First-principles data

In3Ga2BP6 (No. 156) was studied in PET-OMAD-S (machine-learned potential), where its formation energy per atom equals -0.10 eV per atom.
carbon dioxide (No. 14) was studied in GGA-PBEsol, where its cell volume per atom equals 8.5 Å^3/atom. As measured, CO2 (Pa-3) has a volume of 14.82 Å³/atom (150 K, diffraction).
Within r²SCAN, Hf2Si (I4/mcm) (-1.5% uniaxial strain along [100]) is found to have a length of lattice vector c of 5.186 Å, a theoretical density of 11.64 g/cm³, an average nearest-neighbor distance ⟨dNN⟩ of 2.712 Å, a d_min(Si–first shell) of 2.593 Å, a longest Si–neighbour distance in the first coordination sphere of 2.785 Å and an average Poisson strain of 0.365 %. Experimentally, unstrained Hf2Si (I4/mcm) has c = 5.21 Å (powder) and a density of 11.685 g/cm³ (X-ray).
AuCu2S2 (I4/mmm) was studied in r2SCAN+D3(BJ), where its cell volume per atom equals 16.7 Å^3/atom.
Within rVV10, PSiF7 (No. 2) is found to have a wavenumber of the lowest-lying optical phonon at the Brillouin zone centre (negative if imaginary) of 41.50 cm⁻¹.
Within GGA-PBEsol, Mg3Cu4Al (I4/mmm) is found to have a density of states within about 0.2 eV of the Fermi energy of 0.241 states/eV per atom.
Within PET-OMat-S (machine-learned potential), TiRuPt2Si5 (No. 156) (remark: without LO-TO splitting) is found to have a top zone-centre optical mode of 328 cm⁻¹.
HfSnSe2Te2 (Cm) was studied in rVV10, where its wavenumber of the lowest-lying optical phonon at the Brillouin zone centre (negative if imaginary) equals 32.06 cm⁻¹.